{"compound": "HgZn(SeCN)4", "space_group": "I-4", "method": "r2SCAN, of the electrons alone, at long wavelengths", "index of refraction (n)": 1.903, "Δn": 0.118}
{"compound": "tetragonal CsPb₂Ta₃O₁₀", "space_group": "P4/mmm", "method": "HSE06", "formation energy [eV per atom]": -2.43}
{"compound": "cubic YAgS₂", "space_group": "Fd-3m", "method": "r2SCAN", "atomic volume [Å3/atom]": 21.6}
{"compound": "cubic Sr₂NiTiO₆", "space_group": "Fm-3m", "method": "r2SCAN+rVV10", "atomic volume [Å3/atom]": 11.0}
{"compound": "rhombohedral CsGaH₄", "space_group": "R3m", "method": "r2SCAN", "formation energy [eV per atom]": -0.26}
{"compound": "trigonal CuScS₂", "space_group": "P3m1", "experiment": "volume = 18.40 Å³/atom (diffraction)", "method": "r2SCAN+rVV10", "atomic volume [Å3/atom]": 17.9}
{"compound": "tetragonal ScMgSn", "space_group": "I4/mmm", "method": "r2SCAN", "formation energy [eV per atom]": -0.53}
{"compound": "Nb2WO8", "space_group": "Cm", "system": "no spin", "method": "r2SCAN", "atomic volume [Å3/atom]": 14.2}
{"compound": "rhombohedral Sn₂AsS", "space_group": "R-3m", "method": "r2SCAN", "formation energy [eV per atom]": -0.18}
{"compound": "tetragonal KIr₂P₂", "space_group": "I4/mmm", "method": "r2SCAN", "net magnetic moment μ [μB per atom]": 0.00}
{"compound": "monoclinic LiPb₂Br₅", "space_group": "C2/c", "method": "r2SCAN+rVV10", "ρ_calc [g/cm³]": 6.09, "energy relative to the most stable decomposition products [meV per atom]": -1, "energy of cohesion [eV per atom]": 3.13}
{"compound": "Au2Sn", "space_group": "Cmcm", "method": "r2SCAN", "net magnetic moment μ [μB per atom]": 0.00}
{"compound": "tetragonal Ti₂ZnAl₅", "space_group": "I4/mmm", "method": "r2SCAN", "300 K resistivity of 8-nm-wide square nanowires calculated with the r²SCAN functional [micro-ohm cm]": 26.7, "electronic thermal conductivity at 300 K [W m⁻¹ K⁻¹]": 65}
{"compound": "tetragonal NaBiCr₂O₈", "space_group": "I-4m2", "method": "G0W0@r2SCAN (with r2SCAN's spin-orbit coupling added)", "theoretical minimum direct band gap (G0W0+SOC) [eV]": 4.10, "theoretical energy of the minimum direct gap above Eg in G₀W₀ with SO coupling [eV]": 0.12}
{"compound": "tetragonal ordered Zr₀.₅Ti₀.₅N", "space_group": "I4₁/amd", "method": "r2SCAN", "formation energy [eV per atom]": -1.87}
{"compound": "orthorhombic Li₂Hg₂Te₃", "space_group": "Imm2", "method": "r2SCAN+rVV10", "ρ_calc [g/cm³]": 6.05, "energy relative to the most stable decomposition products [meV per atom]": 153, "energy of cohesion [eV per atom]": 2.19}